First-principles data

Formula	Space group	Case	Method	Remark	Result	observed
TeP2O6F2	P-3	+0.5% biaxial strain in the (0001) plane	r2SCAN+D3(BJ)	-	theoretical energy gap 4.21 eV	-
LiScAlBiO6	R3	-	GGA-PBEsol	-	volume per atom 11.0 Å^3/atom	-
SnNi6Nb	P4/mmm	-	HSE06	-	lowest zone-center optical phonon frequency (negative if imaginary) 121.5 1/cm	-
Zn2BeO3	Cmc21	-	GGA-PBEsol	-	frequency of the highest optical mode at Γ in the computed cell 722.8 1/cm; excess enthalpy over a mechanical mixture of P63mc BeO and P63mc ZnO 19.17 meV per atom	-
PbZr3Ba4O12	Im-3m	-1.6% [111] uniaxial strain	HSE06	-	unit-cell edge length a 8.396 Å; crystal density 6.860 g/cc; average nearest-neighbor distance ⟨d_NN⟩ 2.254 Å; shortest bond length from Ba to its first coordination sphere 2.944 Å; longest Ba–neighbour distance in the first coordination sphere 2.990 Å; mean transverse strain ε_trans 0.434 %	-
delafossite PdCoO2	R-3m	+1.6% biaxial strain in the (10-10) plane, other dimensions held	r²SCAN	without LO-TO splitting	highest phonon wavenumber at q = 0 (without LO–TO splitting) 674 1/cm	unstrained PdCoO2 (delafossite, R-3m): highest zone-centre phonon = 730 cm⁻¹ (single crystal)
Nowotny–Juza CdLiAs	-	-	HSEsol	-	theoretical energy gap 0.68 eV	-
Cu3SrBaO5	Amm2	ε_biax = -3% in the (001) plane	r²SCAN	-	lowest zone-center optical phonon frequency (negative if imaginary) 48.43 1/cm	-
RbK3Na2Sb2	P3m1	-	r2SCAN+SOC	-	hole effective mass m_h* harmonically averaged over directions 0.705 m0	-
Hf3Ru2Ni	P4/mmm	-	SevenNet-l3i5 (machine-learned potential)	-	lowest zone-center optical phonon frequency (negative if imaginary) 40.75 1/cm	-
Bi6La3Sb2As	C2/m	-	SOGGA11	doubtful: the cell isn't fully relaxed	electronic density of states near the Fermi level (within about 0.4 eV) 0.525 states/eV per atom; excess enthalpy over a mechanical mixture of P4/mmm LaBi2Sb and P4/mmm LaBi2As -16.52 meV per atom	-
ZnMo4C2P	P-6m2	-	r²SCAN	-	heat of formation -0.15 eV/atom	-